The (10-10) surface of Zr3Ti3Ge2Si [P-62m] (18.2 Å film) was studied in HISS, where its calculated band gap equals 0.0 eV.
Within PBEsol, a (100) slab of Fe4Pd4Ni5 [I4/m] (9.4 Å film) is found to have a surface energy of 2.3 J/m².
Within PBEsol, CaCoSi [P4/nmm] is found to have a density of states within about 0.4 eV of the Fermi level of 0.630 states/eV per atom.
When bulk Cd5SeTe4 (alloy, F-43m) is measured, the band gap is 1.43 eV (photoluminescence). Within HISS, a (100) slab of Cd5SeTe4 [Imm2] (9.1 Å film) is found to have a calculated smallest direct gap of 2.482 eV.
Within PBEsol, the point defect Sn(Ni) in B2 NiAl [Pm-3m] (1 in 16) is found to have a substitution energy of 3.5 eV.
Within PBEsol, the neutral point defect v(Te) (site 3 of 3) in Ag2AlTe3 [Cc] (36-atom cell, from the pure elements) is found to have a defect formation energy of 1.4 eV.
Within r2SCANh, the point defect Si(As) (site 3 of 3) in In6AlPAs6 [Imm2] (1 in 12) (remark: doubtful) is found to have a calculated widest gap near the Fermi level of 0.371 eV, a net spin moment of the cell of 0.000 μB and a largest spin moment on one atom of 0.000 μB.
LaScPt2Zn [I-4m2] was studied in HSE06 (remark: doubtful: it includes the strain energy of another functional's geometry), where its energy of formation equals -1.1 eV per atom.
Within r2SCAN+SOC, the point defect In(Ge) in MgLu2Ge2 [P4/mbm] (1 in 12) is found to have a density of states within about 0.4 eV of the Fermi level of 0.298 states/eV per atom.
Within PBEsol, the point defect Gd(Ti) in BaTiO3 [Amm2] (1 in 8) is found to have a lattice constant a of 3.997 Å, a lattice constant b of 5.746 Å, a lattice constant c of 5.777 Å, a mean distance from the doped site to its 6 nearest neighbours of 2.197 Å and a change in volume per atom of 4.568 %.
A (010) slab of TaCo6Al5 [Cmmm] (12.2 Å film) was studied in PBEsol, where its surface energy equals 2.0 J/m².
A (110) slab of MgYCu2 [Fm-3m] (11.6 Å film) was studied in MGGAC, where its density of states within about 0.2 eV of the Fermi level equals 0.730 states/eV per atom.
ScNbC2 [P63/mmc] was studied in PET-MAD-S 1.6 (machine-learned potential), where its lowest optical phonon at the zone centre (negative if imaginary) equals 126.5 cm⁻¹.
The neutral point defect Ca(Sn) in CaLaInSn [F-43m] (32-atom cell, from the pure elements) was studied in HSE06 (remark: doubtful: it includes the strain energy of another functional's geometry), where its defect formation energy equals 0.5 eV.
The neutral point defect v(Ge) in Fe5Ge [P-3m1] (36-atom cell, Fe-rich) was studied in SOGGA (remark: doubtful: it includes the strain energy of another functional's geometry), where its defect formation energy equals 3.0 eV.
The neutral point defect H(i) in BeSe [P4/nmm] (64-atom cell, Se-rich) was studied in r2SCAN+D3(BJ), where its defect formation energy equals 2.3 eV.
Within PBEsol, the neutral point defect Cu(S) (next to 2 Cu, 1 Ga and 1 Mn) in CuMnGaS3 [P1] (36-atom cell) is found to have a mean outward shift of the defect site's first shell of neighbours of 0.046 Å and a largest shift of a host atom of 0.622 Å.
Within PET-OMat-S+D3(BJ) (machine-learned potential), the point defect Sb(Ti) in TiSnSe4 [P-3m1] (1 in 6) is found to have a substitution energy of 2.6 eV.
Within optPBE-vdW, the point defect Al(Ge) (site 2 of 2) in Co2Ge3O8 [C2/m] (1 in 6) is found to have a net spin moment of the cell of 13 μB and a largest spin moment on one atom of 2.680 μB.
Within rVV10, the point defect Bi(S) in 1T-NbS2 (1 in 18) is found to have a density of states within about 0.4 eV of the Fermi level of 0.504 states/eV per atom.
Within HSE06, the neutral point defect Sc(Rh) in ScNbRuRh [F-43m] (32-atom cell, from the pure elements) (remark: doubtful: it includes the strain energy of another functional's geometry) is found to have a defect formation energy of 2.0 eV.
Ti2Ru4Ni2AlSi3 [I4mm] was studied in r2SCAN, where its density equals 7.879 g/cm³, its mean distance to the nearest neighbour equals 2.535 Å, its lattice constant a equals 4.255 Å, its lattice constant c equals 16.96 Å, its mean distance from Al to its 14 nearest neighbours equals 2.751 Å and its mean distance from Si to its 14 nearest neighbours equals 2.712 Å.
TiMo3N4 [P63/mmc] was studied in PBEsol, where its elastic constant C33 equals 823.0 GPa, its elastic constant C44 equals 261.1 GPa and its Poisson's ratio (Hill average) equals 0.265.
Be4SiGe3P2Sb2As4 [P1] was studied in MACE-MPA-0 (machine-learned potential), where its highest zone-centre vibration of the computed cell equals 546.8 cm⁻¹ and its energy of mixing from Be2Ge2PSbAs2 and Be2Si2PSbAs2 in the P1 structure equals -0.405 meV/atom.
S substituting for O (site 5 of 5) in PbZrO3 [Pbam] (1 in 24) was studied in MACE-MPA-0 (machine-learned potential), where its substitution energy equals 2.8 eV.
In experiments on Na2NiFeF7 (Imma), the ordered moment is 5 μB (weberite, for Fe). Na2NiFeF7 [Imma] was studied in EV93 (remark: not the ground state), where its largest spin moment on one atom equals 4.189 μB.
L21 GdPd2In was studied in PBEsol+DMFT (remark: 4f levels left out), where its calculated band gap equals 0.0 eV.
PdPtNi6B4 [Amm2] was studied in PET-OMat-S (machine-learned potential), where its energy of formation equals -0.2 eV per atom.
In substituting for Ag in AgNCO [R-3] (1 in 6) was studied in DSH, where its calculated widest gap near the Fermi level equals 5.286 eV and its calculated gap between filled and empty levels equals 5.286 eV.
Sr3RuO5 [Immm] was studied in HSE06, where its largest spin moment on one atom equals 0.272 μB.
As measured, undoped GaF3 (R-3c) has a band gap of 9.8 eV. Within r2SCAN+D4, the neutral point defect v(F) (site 4 of 4) in GaF3 [Cmcm] (24-atom cell) is found to have a calculated widest gap near the Fermi level of 4.015 eV and a calculated gap between filled and empty levels of 0.688 eV.
The point defect Pt(Cu) (site 3 of 3) in PdCu6 [R-3m] (1 in 24) was studied in PBEsol, where its density of states within about 0.4 eV of the Fermi level equals 0.324 states/eV per atom.